When Ga2AlNAs2 in Cm, #8 is calculated with HISS (remark: doubtful), the calculated smallest direct gap is 0.735 eV.
When a MgLaIr2Ge2(10-10) slab in P-3m1, #164 (thickness t = 11.2 Å) is calculated with r2SCAN, the work function is 4.49 eV.
We ran HSE06 on the (001) surface of Co3Ni in Pmmn (12.8 Å film) (remark: doubtful: it includes the strain energy of another functional's geometry) and found that its surface energy is 1.44 J/m2.
When a RbCdInCl6(11-20) slab in P312, #149 (thickness t = 13.3 Å) is calculated with PBEsol, the ionization energy is 7.36 eV.
We ran SCAN+rVV10 on a TiGa(001) slab in I4_1/amd, #141 (thickness t = 9.6 Å) and found that its work function is 3.68 eV.
We ran r2SCAN on EuFeO3 in Pnma, #62 (remark: not the ground state) and found that its calculated band gap is 0.00 eV. Experimentally, EuFeO3 (Pnma) has a band gap of 2.39 eV (nanostructure, diffuse reflectance).
When As replacing O (site 3 of 3) in distrontium stannate in P4_2/ncm, #138 (substitution level 1/16) is calculated with PBEsol+D3(BJ), the calculated widest gap near the Fermi level is 1.446 eV and the calculated gap between filled and empty levels is 0.000 eV. In the lab, undoped Sr2SnO4 (Cmce) shows an optical gap of 4.6 eV (roughly, at an unstated temperature, by optical absorption).
We ran AM05 on Rb2PdH4 in I4/mmm, #139 and found that its energy of formation is -0.26 eV/atom.